Calculated properties

GaTi3 in I4/mmm, #139, biaxially strained by +2% in the (001) plane by PBEsol => cell volume per atom 16.0 Å3/atom; vs lab value: unstrained GaTi3 (P63/mmc): volume 16.54 Å³/atom (diffraction)
C4H6Te4 in P2_1/c, #14 by vdW-DF2 => cell volume per atom 17.6 Å3/atom
A15 Nb3Al in Pm-3n by PBEsol+DMFT => largest long-lived d-shell local moment in the paramagnetic state 0.194 μ_B, max. d-shell μ_inst 1.744 μ_B, quasiparticle mass enhancement 1/Z 1.137
UPtGa5 in P4/mmm by PBEsol => DOS within ~0.2 eV of EF 0.904 states/eV per atom, spin polarization ratio near the Fermi energy 54.65 %
MoY2O6 in Ccce, #68 by PET-OMat-S (machine-learned potential) => lowest optical phonon frequency at Γ (imaginary shown as negative) -44.87 1/cm
C10H10AuN2Te8 in P-1, #2 by B3PW91 (remark: doubtful) => calculated minimum direct band gap 0.531 eV
NbTa3Cs4O12 in Im-3m, #229 by SevenNet-0 (machine-learned potential) => E_form -2.37 eV/atom
periclase (MgO) by r²SCAN+rVV10 => me* 0.36 mₑ
SeO2 in Cc, #9 by LAK => me* 2.03 mₑ
GeIn2Te4 in R-3m by r²SCAN+rVV10 => cell volume per atom 30.2 Å3/atom
Ga5NAs3Sb in R3m by PET-OMat-S (machine-learned potential) => θD from elastic constants 202.8 K
PbCaK2I6 in Fm-3m, #225 by PBEsol (remark: doubtful) => hole conductivity effective mass (directional harmonic mean) 1.006 mₑ